Computed values

the gallium aluminum selenide Ga$_5$Al$_3$Se$_8$ (space group P3m1) (+2% (0001) biaxial strain) was studied in PBE+D3(BJ), where its atomic volume equals 25.2 Å³/atom. the yttrium thallium zinc phosphide Y$_3$TlZnP$_4$ (space group P$\bar{4}$3m) (+0.8% (001) biaxial strain) was studied in DFT (PBE), where its atomic volume equals 30.6 Å³/atom. lacunar spinel AlMo$_4$S$_8$ (space group F$\bar{4}$3m) (at p = 4.5 GPa) was studied in AM05, where its atomic volume equals 16.7 Å³/atom. Measurements on AlMo4S8 (F-43m) at ambient pressure find a volume of 17.65 Å³/atom (diffraction). HgZn3Te4 (space group P3m1) was studied in r2SCAN meta-GGA, where its atomic volume equals 30.1 Å³/atom. Within DFT (PBE), Ag$_2$GeO$_3$ (space group Cmc2$_1$) is found to have an atomic volume of 15.1 Å³/atom. Within DFT-LDA, 2H-WSe$_2$ (space group P6$_3$/mmc) is found to have an atomic volume of 19.5 Å³/atom. As measured, WSe2 (P63/mmc) has a volume of 20.26 Å³/atom (diffraction). C$_5$Si$_7$ (space group P3m1) (at p = 6 GPa) was studied in DFT (PBEsol) (remark: doubtful: the k-mesh, or the interpolation on it, may be too coarse), where its atomic volume equals 11.3 Å³/atom. the calcium titanium oxide CaTiO$_3$ (space group P4mm) was studied in r2SCAN meta-GGA, where its atomic volume equals 11.7 Å³/atom. Experimentally, CaTiO3 (Pnma) has a volume of 11.17 Å³/atom (diffraction). GeFe2O4 (space group Fd-3m) (-1.6% uniaxial strain along [111]) was studied in DFT (PBE), where its atomic volume equals 10.7 Å³/atom. Experimentally, unstrained GeFe2O4 (Fd-3m) has a volume of 10.63 Å³/atom (diffraction). Within SCAN, Al$_2$AsSb (space group P$\bar{4}$m2) is found to have an atomic volume of 25.9 Å³/atom. Within PBE+D3, the magnesium mercury zinc sulfide MgHgZn$_3$S$_5$ (space group R3m) (remark: doubtful: the cell isn't fully relaxed) is found to have an atomic volume of 21.4 Å³/atom. Within DFT (PBEsol), the chromium cobalt boride CrCoB$_2$ (space group Pmn2$_1$) is found to have an atomic volume of 7.9 Å³/atom. the strontium tungsten oxide SrWO$_4$ (space group I4$_1$/amd) was studied in DFT (PBE), where its atomic volume equals 17.4 Å³/atom. B2 AgMg was studied in DFT (PBEsol), where its atomic volume equals 17.7 Å³/atom. Measurements on it find a volume of 18.00 Å³/atom (diffraction). Within PET-OMAD-S (machine-learned potential), Ta2MoSi6 (space group C222) is found to have an atomic volume of 14.0 Å³/atom. Within MACE-MPA-0 (machine-learned potential), D022 Al$_3$Ti is found to have an atomic volume of 15.6 Å³/atom. Within rigid-ion Morse (force field), TiSi$_3$O$_8$ (space group P2/m) is found to have an atomic volume of 8.8 Å³/atom. Bi-V was studied in DFT (PBE), where its atomic volume equals 32.1 Å³/atom. As measured, Bi (R-3m) has a volume of 35.38 Å³/atom (diffraction). cubic InP (space group F$\bar{4}$3m) was studied in r2SCAN meta-GGA, where its atomic volume equals 25.7 Å³/atom. Experimentally, it has a volume of 25.03 Å³/atom (diffraction). hexagonal-diamond Ge (space group P63/mmc) was studied in PBEsol+SOC, where its atomic volume equals 23.1 Å³/atom. In the lab, Ge (Fd-3m) shows a volume of 22.63 Å³/atom (298 K, diffraction). Within Tersoff (force field), wurtzite GaN (-0.75% (0001) biaxial strain) is found to have an atomic volume of 11.3 Å³/atom. When unstrained GaN (P63mc) is measured, the volume is 11.52 Å³/atom (diffraction). Within rigid-ion Morse (force field), the lithium aluminum oxide LiAlO$_2$ (space group R$\bar{3}$m) is found to have an atomic volume of 9.9 Å³/atom. In the lab, LiAlO2 (P41212) shows a volume of 10.52 Å³/atom (diffraction). Within MACE-MPA-0+D3(BJ) (machine-learned potential), Bi$_3$SbTe$_6$ (space group Pm) (+3% (001) biaxial strain) is found to have an atomic volume of 34.0 Å³/atom. Ga6AlSb7 (space group R3) was studied in SevenNet-l3i5 (machine-learned potential), where its atomic volume equals 29.6 Å³/atom.